{"compound": "SnZrTiWS8", "space_group": "P-1, #2", "method": "r2SCAN meta-GGA", "energy of formation [eV per atom]": -1.06}
{"compound": "NaAgHgSiSeTe3", "space_group": "P1", "method": "r2SCAN meta-GGA", "hole mass (harmonic mean over directions) [m_e]": 0.796, "shear modulus (Hill average) [GPa]": 8.29, "Young's modulus (Hill average) [GPa]": 22.28, "highest zone-centre vibration of the computed cell [cm⁻¹]": 410.2, "Poisson's ratio (Hill average)": 0.343, "longitudinal speed of sound in a polycrystal [km/s]": 2.520}
{"compound": "KTaO3", "space_group": "Pm-3m", "system": "-1.2% uniaxial strain along [001]", "method": "GW (G0W0 from PBE)", "calculated smallest direct gap [eV]": 4.117, "observed": "unstrained KTaO3 (Pm-3m): smallest direct gap 4.35 eV (single crystal, spectroscopic ellipsometry)"}
{"compound": "AcSr2NaTe2Se2", "space_group": "P2/m, #10", "system": "+3% uniaxial strain along [010], other dimensions held", "method": "r2SCAN meta-GGA", "lowest optical phonon at the zone centre (negative if imaginary) [cm⁻¹]": 44.25, "mean electronic relative permittivity": 5.202, "long-wavelength refractive index (mean over directions)": 2.281}
{"compound": "Al2Ga2In3N7", "space_group": "I-4m2, #119", "method": "vdW-DF3-opt1", "calculated band gap [eV]": 0.69}
{"compound": "NbAu5", "space_group": "Cmmm", "method": "r2SCAN meta-GGA", "density of states within about 0.2 eV of the Fermi level [states/eV per atom]": 0.792}
{"compound": "NiLiP", "space_group": "P4/nmm, #129", "method": "revTPSS", "remark": "doubtful: the cell isn't fully relaxed", "density of states within about 0.2 eV of the Fermi level [states/eV per atom]": 0.698}
{"compound": "TiV2C2", "space_group": "R-3m", "method": "TM", "density of states within about 0.2 eV of the Fermi level [states/eV per atom]": 0.342}
{"compound": "Pd6WMg", "space_group": "P4/mmm, #123", "method": "DFT (PBEsol)", "remark": "without LO-TO splitting", "top optical phonon [cm⁻¹]": 262}
{"compound": "Mg2AuAg", "space_group": "P4/mmm", "method": "r2SCAN meta-GGA", "density of states within about 0.2 eV of the Fermi level [states/eV per atom]": 0.267, "mean Fermi velocity [10⁵ m/s]": 12.42, "Drude plasma energy (mean over directions) [eV]": 8.335, "Drude plasma energy (along c) [eV]": 8.309, "resistivity times mean free path, ρλ (mean over directions) [10⁻¹⁶ Ω m²]": 9.548, "resistivity times mean free path, ρλ (in the basal plane) [10⁻¹⁶ Ω m²]": 9.624}
{"compound": "antiperovskite InLa3O", "space_group": "Pm-3m, #221", "method": "DFT (PBEsol)", "lowest optical phonon at the zone centre (negative if imaginary) [cm⁻¹]": 88.18, "electron-phonon coupling constant λ": 0.299, "electrons' mean free path at 300 K [nm]": 8.215}
{"compound": "ilmenite-type MgSiO3", "method": "PET-OMat-S (machine-learned potential)", "lowest optical phonon at the zone centre (negative if imaginary) [cm⁻¹]": 267.0}